First-principles data

In experiments on unstrained AlN (P63mc), the volume is 10.43 Å³/atom (diffraction). wurtzite AlN (space group P63mc) (+3% biaxial strain in the (0001) plane) was studied in PET-OMAD-S (machine-learned potential), where its volume equals 10.9 Å³ per atom.
gamma-CuTi-type AgZr (+3.6% axial strain along [110] at fixed cross-section) was studied in MEAM (force field), where its energy difference ΔE with respect to the unstrained lattice equals 13.66 meV atom⁻¹ and its σ_uniaxial (tensile > 0) equals 5.801 GPa.
NiAs-type NiS (at a pressure of 5 GPa) was studied in r2SCAN, where its electron-phonon resistivity at 300 K equals 37.1 μΩ-cm.
Within PBE+D4, ZnCS₃ (space group No. 167) is found to have a computed direct band gap of 1.070 eV.
cubic ReO₃ (-2.25% axial strain in the [110] direction) was studied in RPBE, where its minimum optical phonon frequency ω_min at the Γ point (imaginary modes negative) equals 330.2 cm-1.
Within GW (G0W0@PBE), half-Heusler TiNiGe (space group F-43m) is found to have a computed direct band gap of 2.028 eV.
WZrN (space group No. 156) was studied in r2SCAN, where its Debye temperature (elastic) equals 450.0 K.
Experimentally, unstrained Sn (I41/amd) has a band gap of 0 eV (a metal, no gap). white tin (Sn) (+2.4% (001) biaxial strain) was studied in r2SCAN, where its computed energy band gap equals 0.00 eV.